Computed values

| compound | symmetry | case | theory | remark | result | measured |
|---|---|---|---|---|---|---|
| Bi2CoFeO6 | R3 | - | r2SCAN meta-GGA | - | ρ_calc 8.91 g/cc; E_compound − E_competing phases 46 meV/atom; E_coh per atom 4.45 eV per atom | - |
| CaGa2I6 | R3 | - | r²SCAN+rVV10 | - | compression modulus 11 GPa | - |
| Hg3BeTe4 | P-43m | neutral Hg vacancy | r²SCAN+rVV10 | - | net moment change per monovacancy (ΔM_vac) 0.00 Bohr magnetons | - |
| CuMgInTe3 | P-4 | elements: metals | r2SCAN meta-GGA | - | formation energy of the most stable exchange antisite pair 0.22 eV | - |
| ScOsB2(201) | Pnma | - | r2SCAN meta-GGA | - | surface formation energy 2.6 J m⁻² | - |
| beta-zirconium nitride bromide | - | - | HSE06 hybrid DFT | - | calculated E_gap 2.4 eV | - |
| TiIrGe | Pnma | - | r2SCAN meta-GGA | - | compression modulus 205 GPa | - |
| ThUCu4Si4 | P4/mmm | carbon in an interstitial position | r2SCAN meta-GGA | - | E_bind (single C interstitial) -1.44 eV; volume change on inserting one C atom 6.9 Å3; change in total magnetization of the cell upon insertion of one C atom 0.18 Bohr magnetons | - |
| LaNi2Si2(112) | I4/mmm | - | r2SCAN meta-GGA | on (112), O next to La, H to La and Si | E_a(H2O* dissociation, r2SCAN) 0.53 eV; transition-state energy E_TS for dissociative adsorption of H2O (r²SCAN) -0.35 eV | - |
| Li2Mn2Si2O7(100) | Ama2 | - | r²SCAN+U | - | surface formation energy 0.9 J m⁻² | - |
| Pr4SbSe3 | Cmmm | - | r²SCAN+rVV10 | - | mean atomic volume 29 Å³/atom | - |
| La2O2(O2) | C2/m | interstitial Zn | r²SCAN, against HSE06's band edges | - | donor ionisation energy (E_C − E_D) 3.90 eV; defect acceptor level above the valence band edge 1.82 eV; trap depth of the deepest defect level, relative to the nearest band edge 1.82 eV | - |
| Ba2NiO4 | I4/mmm | - | r2SCAN meta-GGA | the magnetic order is undecided | maximum atomic magnetic moment μ_max 0.70 Bohr magnetons; saturation magnetization 0.09 T; absolute DOS spin polarization at E_F 65 %; FM stabilisation energy against the most favourable competing order 0.0 meV per magnetic atom | - |
| Mg8Cd7SnTe4Se12 | P1 | - | HSEsol | - | magnetic moment per atom 0.0 μB/atom | - |
| BeSiAsP | Cc | Li on Be's site | derived from HSE06 and from a hydrogen-like model (on r²SCAN's band mass) | - | depth of the dopant acceptor level from the nearest band edge 0.05 eV | - |
| CaIn2O4 (calcium indate) | Pnma | - | HSE06 hybrid DFT | - | calculated lowest direct bandgap 3.58 eV; ρ_calc 6.31 g/cc; E_compound − E_competing phases 9 meV/atom | band gap 3.88 eV (orthorhombic, powder, diffuse reflectance) |